Simulation summary

Crystal; Symmetry; Case; Theory; Remark; Result; measured
SrAl6; P4/mmm, no. 123; -; HSE; -; theoretical band gap 0.00 eV; -
Mg3CdZn2S6; R3m; neutral Zn vacancy (site 1 of 2), 48-atom cell, from the pure elements; DFT-LDA; doubtful: it includes the strain energy of another functional's geometry; formation energy 4.47 eV; -
W2MoGe2Si4; I4mm, no. 107; neutral Mo vacancy defect, 36 atoms/cell; r²SCAN+SOC; -; density of states within about 0.4 eV of the Fermi level 0.180 states/eV per atom; -
Zr4SnC2Sb; P-6m2, no. 187; (11-20) slab, 5.1 Å slab; PET-OMat-S (machine-learned potential); -; surface energy 1.71 J/m²; -
double perovskite Ca2CoTeO6; -; -; r²SCAN+rVV10; -; formation energy -2.21 eV per atom; -
Ti3Ga; Pm-3m, no. 221; -; SG4; -; formation energy -0.36 eV per atom; -
InSn2; I4/mmm, no. 139; (001) slab, 7.4 Å slab; TM; doubtful; density of states within about 0.2 eV of the Fermi level 0.700 states/eV per atom; -
InTaOBr4; C2, no. 5; -; r²SCAN+rVV10; -; mean electron effective mass 0.78 electron masses; -
Co4CuPt3Ni6; P1; -; r²SCAN; -; net magnetic moment 0.95 μB per atom; -
W2AgCuAl8; P312, no. 149; neutral W vacancy defect (next to 3 Ag and 9 Al), supercell size: 36 atoms, reference: pure elements; r²SCAN; -; formation energy 0.22 eV; -
AgCuAl4; P3m1; (11-20) surface, 7.1 Å film; r²SCAN+rVV10; -; surface energy 1.28 J/m²; -
ZrTa2C; Cmmm, no. 65; (100) slab, 9.6 Å slab; DFT-LDA; -; work function 4.16 eV; -
Cu3Sn; I4/mmm, no. 139; (100) slab, 5.7 Å slab; GGA-PBEsol; -; theoretical band gap 0.00 eV; bulk Cu3Sn (phase not stated): band gap = 0 eV (a metal, no gap)
Pt4PdCu4; I4/mmm; (110) surface, 11.3 Å film; HSE; -; density of states within about 0.2 eV of the Fermi level 0.410 states/eV per atom; -
CsBeBr3; C2/m, no. 12; Se-for-Br substitution (5-fold site), sublattice concentration 1/24; HSE; -; "lattice constant a 12.18 Å; lattice constant b 9.562 Å; lattice constant c 6.117 Å; mean distance from the doped site to its nearest neighbour 2.168 Å; change in volume per atom 0.168 %"; -
WMoGe2Si2; Amm2, no. 38; neutral Ge antisite on the Si site (next to 3 Ge, 3 Mo, 2 Si and 2 W), supercell size: 36 atoms, reference: pure elements; HSE; doubtful: it includes the strain energy of another functional's geometry; formation energy 0.54 eV; -
CsVSSe2; P-1; (100) surface, 10.9 Å film; HSE12; doubtful: this k-mesh is coarse for a metal; ionization potential 4.43 eV; -
PtTeCl2; P-1, no. 2; sheet, 2-layer slab; rVV10; doubtful; hole mass (harmonic mean over directions) 2.055 m_e; -
SnGe5; P3m1, no. 156; neutral Ge antisite on the Sn site (site 1 of 2), 48-atom supercell, Sn-rich conditions; rev-vdW-DF2; doubtful: it includes the strain energy of another functional's geometry; formation energy -0.49 eV; -
MgMnAu2; P4/mmm; (110) surface, 9.1 Å film; mBEEF; -; net magnetic moment 1.14 μB per atom; -
TiO2-II; Pbcn, no. 60; K-for-Ti substitution, sublattice concentration 1/8; HSE; -; "theoretical widest gap near the Fermi level 2.453 eV; theoretical gap between filled and empty levels 2.453 eV; net spin moment of the cell 3 μB; largest spin moment on one atom 0.842 μB"; TiO2 (Pbcn): band gap = 3.18 eV (powder, nanostructure, valence-loss EELS and UV-VIS diffuse reflectance)
VCl2I; Cmcm, no. 63; -; r²SCAN+rVV10; -; volume 28.2 Å³ per atom; -
CoNiAs; F-43m, no. 216; (110) slab, 5.7 Å slab; r²SCAN; -; density of states within about 0.2 eV of the Fermi level 0.642 states/eV per atom; -
ScHfPd6; P4/mmm, no. 123; Co-for-Pd substitution (next to 8 Pd and 4 Sc), sublattice concentration 1/24; r²SCAN; doubtful; density of states within about 0.4 eV of the Fermi level 0.214 states/eV per atom; -